1. Cd$_5$SSe$_2$Te$_2$ (space group R3m), (11-20) facet, film thickness 8.9 Å: PW91 ionization energy 5.61 eV
2. AlGa$_5$N$_6$ (space group P31m), (10-10) facet, film thickness 9.6 Å: PBE ionization energy 5.89 eV
3. Cd$_3$Pd (space group Pm-3m), (111) facet, film thickness 4.8 Å: PBEsol mean distance to the nearest neighbour 2.835 Å, distance between the film's outermost nuclei 2.708 Å, shortest distance between two atoms 2.835 Å
4. Al$_2$Co$_3$Ti (space group Pmma): PBE lattice constant a 5.787 Å, lattice constant b 2.917 Å, lattice constant c 8.646 Å, density 6.340 g/cm³, mean distance to the nearest neighbour 2.499 Å, mean distance from Ti to its 8 nearest neighbours 2.506 Å
5. galena (PbS) (space group Fm-3m): PBEsol lattice constant a 5.908 Å, density 7.707 g/cm³, mean distance to the nearest neighbour 2.954 Å, mean distance from Pb to its 6 nearest neighbours 2.954 Å; vs expt.: a = 5.92 Å (NaCl type, 298 K), density = 7.6 g/cm³ (galena)
6. willemite-II Si3N4 (space group I-43d), neutral N vacancy, 28-atom cell: HSE03 computed widest gap near the Fermi level 2.316 eV, computed gap between filled and empty levels 0.000 eV, net spin moment of the cell 1 μB, largest spin moment on one atom 0.097 μB; vs expt.: undoped Si3N4 (amorphous): band gap = 5.0 eV (stoichiometric)
7. Lu$_2$Si$_2$O$_7$ (space group C2/m): MACE-MPA-0 (machine-learned potential) volume 12.7 Å³/atom; vs expt.: volume = 12.51 Å³/atom (293 K, diffraction)
8. FeB-type HfSi: LDA density of states within about 0.4 eV of the Fermi level 0.284 states/eV per atom
9. Hf$_4$N$_3$ (space group I4/mmm), (100) facet, film thickness 6.7 Å: PBEsol mean distance to the nearest neighbour 2.184 Å, distance between the film's outermost nuclei 4.767 Å, shortest distance between two atoms 2.117 Å
10. TiHfGe$_2$Si$_2$ (space group F222), (110) facet, film thickness 8.7 Å: AM05 computed band gap 0.00 eV
11. SnAl$_2$Ga$_4$Li$_4$Ge (space group Cm): PET-OMat-S (machine-learned potential) energy of formation -0.19 eV/atom
12. SnSSe (space group P3m1), neutral vacancy on the selenium sublattice (V$_{\mathrm{Se}}$) (site 2 of 2), 24-atom cell, chemical potentials of the pure elements: revPBE+D3(BJ) (remark: doubtful: it includes the strain energy of another functional's geometry) defect formation energy 1.54 eV